DFT results

compound, space group, theory, result, experiment
C15 NbCr2, Fd-3m, optB88-vdW, aggregate shear modulus 51.5 GPa; E_iso 144 GPa; isotropic transverse contraction ratio 0.396; C11 289 GPa; C12 202 GPa; C13 202 GPa, "shear modulus = 79.6 GPa (experiment quoted from Chu et al. 1995), Young's modulus = 220 GPa (Laves, 298 K, approximate value), Poisson's ratio = 0.34 (experiment quoted from Chu et al. 1995)"
pyrite-type MnTe2, Pa-3, revTPSS, unit-cell edge length a 6.533 Å, a = 6.94 Å (cP12)
lacunar spinel AlV4S8, F-43m, HSE06 hybrid DFT, E_f -1.3 eV/atom, -
awaruite (FeNi3), -, revTPSS, unit-cell edge length a 3.487 Å, a = 3.54 Å (L1_2)
wolframite-type magnesium tungsten oxide, -, HSEsol, NAC-corrected ω_max at Γ 957 cm^-1, -
spinel cadmium chromite, Fd-3m, r²SCANh, calculated bandgap energy 3.5 eV, -
Ruddlesden-Popper strontium orthotitanate, I4/mmm, BLYP, unit-cell edge length a 3.956 Å; lattice constant c 12.779 Å, "a = 3.884, c = 12.6 Å (K2MgF4 type)"
colquiriite lithium calcium hexafluoroaluminate, -, revPBE, E_f -3.4 eV/atom, -